Crystal  Space group  Case  Method  Remark  Volume per atom [Å3/atom]  measured
PbMg3SeTe3  Pmm2, orthorhombic  -  PBEsol  -  34  -
AlPOTe2Se  P1  -  MACE-MPA-0 (machine-learned potential)  -  28  -
pyrite-type germanium dioxide  -  -  MACE-MPA-0 (machine-learned potential)  -  9  GeO2 (P42/mnm): volume 9.22 Å³/atom (diffraction)
chalcopyrite silver indium selenide  -  -  LDA  -  27  volume 27.00 Å³/atom (diffraction)
W2O2I5Br3  P1, triclinic  -  vdW-DF2  -  33  -
LaRh2Si2N  I4/mmm, tetragonal  -  HSE06  -  16  -
Ca2Pd3Ga  R-3m  -  MACE-MPA-0 (machine-learned potential)  -  19  -
NbRh2  Cmcm, orthorhombic  -  r²SCAN  -  15  -
Ga2BP3  P3m1, trigonal  +1.2% uniaxial deformation along [0001]  PET-OMat-S (machine-learned potential)  -  18  -
CaIrSn  P4/nmm, tetragonal  ε_biax = -1.5% in the (001) plane  PET-OMat-S (machine-learned potential)  -  23  -
aluminum tetraoxycarbide (Al4CO4)  Cmc2_1, orthorhombic  ε_biax = -0.5% in the (001) plane  PET-OMAD-S+D3(BJ) (machine-learned potential)  -  12  unstrained Al4CO4 (Cmc21): volume 12.46 Å³/atom (diffraction)
MgPd5Al4  P4/mmm  -  LDA  -  14  -
Mg2CdZnS4  P-4m2, tetragonal  -  r²SCAN  -  23  -
ZnTl2SiP4  I-42m, tetragonal  -  PBEsol  -  23  -
cuprous oxide (Cu2O)  P4_32_12, tetragonal  -  SevenNet-0 (machine-learned potential)  -  13  Cu2O (Pn-3m): volume 12.97 Å³/atom (diffraction)
Ba2SrRuO6  I4/m, tetragonal  ε_biax = -0.5% in the (001) plane  r²SCAN  not the ground state  15  -